We ran r2SCAN meta-GGA on tetragonal Ti2W4Tc intermetallic (space group I4/mmm) and found that its average volume per atom is 16 Å^3/atom. When hexagonal mercury niobium sulfide Hg4Nb3S6 (space group P-62m) is calculated with r2SCAN meta-GGA, the average volume per atom is 21 Å^3/atom. When tetragonal barium zinc nitride BaZn2N2 (space group I4/mcm) is calculated with HSE06 hybrid DFT, the average volume per atom is 17 Å^3/atom. When h-BN-type ZnO (space group P63/mmc) is calculated with r2SCAN meta-GGA, the average volume per atom is 11 Å^3/atom. When ZnO (P63mc) is measured, the volume is 11.80 Å³/atom (diffraction). We ran DFT (PBE) on orthorhombic bismuth vanadium oxide BiVO4 (space group Cmcm) and found that its average volume per atom is 17 Å^3/atom. Measurements on BiVO4 (Pbcn) find a volume of 13.51 Å³/atom (diffraction). When tetragonal magnesium nickel boride MgNi2B2 (space group I4/mmm) is calculated with r2SCAN meta-GGA, the average volume per atom is 10 Å^3/atom. When monoclinic lanthanum yttrium iridium iodide LaY2IrI3 (space group P21/m) is calculated with r2SCAN+rVV10, the average volume per atom is 33 Å^3/atom. We ran r2SCAN meta-GGA on tetragonal MoZnGa4 intermetallic (space group I4/mmm) and found that its average volume per atom is 18 Å^3/atom.